Calculated properties

In experiments on Ni2SiO4 (Fd-3m), the longitudinal speed of sound is 8.486 km/s (spinel, single crystal, 298 K, Hill average of single-crystal constants, Brillouin scattering), the transverse speed of sound is 4.5 km/s (spinel, polycrystal, sample density 5.12 g/cm3) and the Debye temperature is 708 K (single crystal, from elastic constants, mean sound speed from measured single-crystal elastic constants). In experiments on Ni2SiO4 (olivine, Pnma), the Poisson's ratio is 0.29 (single crystal, 298 K, Hill average of single-crystal constants, Brillouin scattering). γ-Ni2SiO4 was studied in PBEsol, where its Poisson's ratio (Hill average) equals 0.320, its longitudinal speed of sound in a polycrystal equals 7.992 km/s, its transverse speed of sound in a polycrystal equals 4.110 km/s and its elastic Debye temperature equals 653.5 K. SrPb3O4 in Cmmm, orthorhombic was studied in HSE06 (remark: doubtful), where its electron effective mass equals 0.14 electron masses. Within PBEsol, a thin (010)-oriented layer of TiSiO4 (about 9 Å thick (on the ordered crystal's own axes)) is found to have a calculated smallest direct gap of 2.236 eV. CuAg4(10-11) surface in R-3m, rhombohedral (9.8 Å film) was studied in r2SCAN, where its mean distance to the nearest neighbour equals 2.673 Å, its distance between the film's outermost nuclei equals 8.676 Å and its shortest distance between two atoms equals 2.446 Å.